Simulation summary

According to BEEF-vdW, Ag4Ga3 (I4mm) has a formation enthalpy of 0.0 eV/atom.
At the HSE06 level, Mg2Al2O5 (P63/mmc) (remark: doubtful: it includes the strain energy of another functional's geometry) shows a formation enthalpy of -2.9 eV/atom.
At the r2SCAN level, BaPtGe<sub>2</sub> (R-3m, #166) shows a formation enthalpy of -0.8 eV/atom.
At the mBEEF level, TaNbBi<sub>2</sub>P<sub>2</sub> (Pm, #6) (remark: doubtful: it includes the strain energy of another functional's geometry) shows a formation enthalpy of -0.1 eV/atom.
According to PET-OMat-S (machine-learned potential), BeCu<sub>2</sub>GeS<sub>4</sub> (I-4, #82) has a formation enthalpy of -0.5 eV/atom.
According to LDA, CaSnS2 (P4/nmm) (started as P21/m) (remark: doubtful: it includes the strain energy of another functional's geometry) has a formation enthalpy of -1.4 eV/atom.
According to LDA, TaZr<sub>2</sub>S<sub>2</sub>Se<sub>4</sub> (P3m1, #156) (remark: doubtful: it includes the strain energy of another functional's geometry) has a formation enthalpy of -1.2 eV/atom.
At the r²SCAN+rVV10 level, Au4In (Imma) shows a formation enthalpy of -0.1 eV/atom.
According to LDA, CuPt<sub>2</sub>NiAl<sub>4</sub> (Cmmm, #65) (remark: doubtful: it includes the strain energy of another functional's geometry) has a formation enthalpy of -0.7 eV/atom.
At the PBEsol level, Ca<sub>2</sub>CoRh<sub>3</sub> (R-3m, #166) shows a formation enthalpy of -0.3 eV/atom.
According to N12, Sc<sub>2</sub>Al<sub>3</sub>P<sub>3</sub>S<sub>3</sub> (Pmm2, #25) has a formation enthalpy of -0.9 eV/atom.
According to HSE06, Y<sub>2</sub>Au<sub>4</sub>In<sub>3</sub> (P-3m1, #164) (remark: doubtful: it includes the strain energy of another functional's geometry) has a formation enthalpy of -0.6 eV/atom.
According to PBEsol, CaPdGaGe (R3m, #160) has a formation enthalpy of -0.6 eV/atom.
According to vdW-DF2, Ni13CoIr2 (P4/mmm) (remark: doubtful: it includes the strain energy of another functional's geometry) has a formation enthalpy of 0.2 eV/atom.
According to SCAN+rVV10, BaVO2H (P4/mmm) has a formation enthalpy of -2.3 eV/atom.
According to SevenNet-l3i5 (machine-learned potential), BaReF<sub>6</sub> (R-3, #148) has a formation enthalpy of -2.8 eV/atom.
According to MS2, Ag<sub>2</sub>HgGeS<sub>2</sub>Se<sub>2</sub> (Fmm2, #42) (remark: doubtful: it includes the strain energy of another functional's geometry) has a formation enthalpy of -0.2 eV/atom.
According to r2SCAN, rutile-type ruthenium(IV) oxide has a formation enthalpy of -1.2 eV/atom. When it is measured, the formation enthalpy is -305.1 kJ/mol (298 K, Kubaschewski thermochemical tables).
According to PBEsol, Cu<sub>2</sub>TiF<sub>6</sub> (P-31m, #162) has a formation enthalpy of -2.2 eV/atom.
According to LAK, La<sub>4</sub>PTe<sub>2</sub>S (P2/m, #10) (remark: doubtful: it includes the strain energy of another functional's geometry) has a formation enthalpy of -1.9 eV/atom.
According to SevenNet-l3i5 (machine-learned potential), BaTa<sub>2</sub>As<sub>2</sub>O<sub>11</sub> (R-3m, #166) has a formation enthalpy of -2.2 eV/atom.
At the r2SCAN level, NiTa<sub>2</sub>Cl<sub>12</sub> (P-1, #2) (remark: doubtful: it includes the strain energy of another functional's geometry) shows a formation enthalpy of -1.4 eV/atom.
According to r2SCAN, WAg<sub>3</sub> (Pm-3m, #221) has a formation enthalpy of 1.1 eV/atom.
According to BLYP, Sn<sub>3</sub>Ge<sub>3</sub>Se<sub>5</sub>Te (P4mm, #99) (remark: doubtful: it includes the strain energy of another functional's geometry) has a formation enthalpy of -0.3 eV/atom.